{"formula": "Cs2HfS3", "sg": "Cmcm", "xc": "DFT-r2SCAN", "mean atomic volume [A^3/atom]": 33.7}
{"formula": "MgTe2O5", "sg": "Pbcn, orthorhombic", "xc": "r2SCAN+rVV10", "mean atomic volume [A^3/atom]": 14.3, "expt.": "volume 14.44 Å³/atom (295 K, diffraction)"}
{"formula": "spinel MgRh2O4", "xc": "DFT-r2SCAN", "mean atomic volume [A^3/atom]": 11.2, "expt.": "volume 11.08 Å³/atom (diffraction)"}
{"formula": "Ni4Ir3", "sg": "I4/mmm, tetragonal", "xc": "DFT-r2SCAN", "mean atomic volume [A^3/atom]": 12.3}
{"formula": "SrZrSe3", "sg": "Pnma, orthorhombic", "xc": "DFT-r2SCAN", "mean atomic volume [A^3/atom]": 26.2}
{"formula": "SmNiO3", "sg": "Pnma, orthorhombic", "xc": "DFT-r2SCAN", "mean atomic volume [A^3/atom]": 10.8, "expt.": "volume 10.96 Å³/atom (diffraction)"}
{"formula": "NaFe3O5", "sg": "Pnnm, orthorhombic", "xc": "r2SCAN+U", "mean atomic volume [A^3/atom]": 10.8}
{"formula": "orthorhombic BaZn2As2", "xc": "r2SCAN+rVV10", "mean atomic volume [A^3/atom]": 22.8, "expt.": "volume 23.19 Å³/atom (diffraction)"}
{"formula": "Ag2BeGeSe4", "sg": "I-4, tetragonal", "xc": "DFT-r2SCAN", "mean atomic volume [A^3/atom]": 23.0}
{"formula": "Li3SrPd", "sg": "I4mm, tetragonal", "xc": "DFT-r2SCAN", "mean atomic volume [A^3/atom]": 23.6}
{"formula": "Mn8Ge", "sg": "Fmmm, orthorhombic", "xc": "DFT-r2SCAN", "mean atomic volume [A^3/atom]": 14.8}
{"formula": "MgBeSe2", "sg": "I-42d", "xc": "r2SCAN+rVV10", "mean atomic volume [A^3/atom]": 21.1}
{"formula": "rhombohedral BiAlO3", "sg": "R3c", "xc": "DFT-r2SCAN", "mean atomic volume [A^3/atom]": 11.1}
{"formula": "Cu2Sn", "sg": "P63/mmc", "xc": "DFT-r2SCAN", "mean atomic volume [A^3/atom]": 15.6}
{"formula": "Ti2Cr3Pt3", "sg": "Pmmm, orthorhombic", "xc": "DFT-r2SCAN", "mean atomic volume [A^3/atom]": 14.8}
{"formula": "Ga2GeSe", "sg": "I-42d, tetragonal", "xc": "DFT-r2SCAN", "mean atomic volume [A^3/atom]": 23.7}